Calculated properties

formula & space group & case & theory & remark & top zone-centre optical mode [cm-1] & experimental value \\
\hline
CuPd7 & Fm-3m, cubic & - & PBEsol & without LO-TO splitting & 250 & - \\
AgInTe2 & I-42m & +1% biaxial strain in the (110) plane, other dimensions held & r2SCAN & without LO-TO splitting & 207 & unstrained AgInTe2 (I-42d): highest zone-centre phonon 168 cm⁻¹ (far-infrared reflectivity) \\
Sc2ZnO4 & Fd-3m, cubic & - & r2SCAN & without LO-TO splitting & 633 & - \\
CsLaTl2I6 & R3 & on the lattice of RbLaTl2I6 & r2SCAN & without LO-TO splitting & 128 & - \\
rhombohedral LaGaO3 & R-3c & +3.6% uniaxial strain along [1-100] & PBEsol & without LO-TO splitting & 680 & - \\
tetrafluorogermane & I-43m, cubic & at 3 GPa & vdW-DF3-opt1 & without LO-TO splitting & 731 & - \\
WMo8 & I4/mmm & - & r2SCAN & without LO-TO splitting & 267 & - \\
kotulskite (palladium monotelluride) & P63/mmc, hexagonal & +1% biaxial strain in the (0001) plane & r2SCAN & without LO-TO splitting & 174 & - \\
BiPb2Sr & P4/mmm, tetragonal & -1.6% biaxial strain in the (110) plane & HSE06 & without LO-TO splitting & 134 & - \\
LiCd2GaS4 & I-42m & +3% biaxial strain in the (001) plane & PET-OMat-S (machine-learned potential) & without LO-TO splitting & 317 & - \\
B20 nickel monosilicide & P213, cubic & -3% biaxial strain in the (001) plane & HSEsol & without LO-TO splitting & 414 & NiSi (Pnma): highest zone-centre phonon 398 cm⁻¹ (film, Raman scattering at room temperature) \\
ZnAlSbS & R3m & - & PET-OMat-S (machine-learned potential) & without LO-TO splitting & 402 & - \\
ZnMg3STe3 & R3m, rhombohedral & - & PBEsol & without LO-TO splitting & 356 & - \\
Ag5Sn & P-62m & -1% biaxial strain in the (0001) plane & r2SCAN & without LO-TO splitting & 154 & - \\
BaCaZnSb2 & Cmc21 & - & r2SCAN & without LO-TO splitting & 227 & - \\
anti-CdI2-type dititanium monoxide & P-3m1, trigonal & +1% uniaxial strain along [1-100] & HSE06 & without LO-TO splitting & 503 & - \\
SnGe3Si6 & Imm2 & - & LDA & without LO-TO splitting & 484 & - \\
ScAgCd2 & Fm-3m & -0.8% biaxial strain in the (111) plane & HSEsol & without LO-TO splitting & 226 & - \\
AuAgPt2 & P2/m, monoclinic & -1% biaxial strain in the (001) plane & PBEsol & without LO-TO splitting & 213 & - \\
Cd3Hg2Zn3S8 & P3m1 & -1% biaxial strain in the (0001) plane & PBEsol & without LO-TO splitting & 337 & - \\
zinc-blende mercury(II) sulfide & - & +1% uniaxial strain along [001] & optPBE-vdW & without LO-TO splitting & 153 & HgS (F-43m): highest zone-centre phonon 177 cm⁻¹ (film, optical spectra) \\
Ag2Cs3Cl & P4/mmm, tetragonal & - & HSE06 & without LO-TO splitting & 99 & - \\
CuNb3 & Pm-3n, cubic & - & PET-OMAD-S (machine-learned potential) & without LO-TO splitting & 213 & - \\
InYAgNaI6 & R3, rhombohedral & - & HSE06 & without LO-TO splitting & 158 & - \\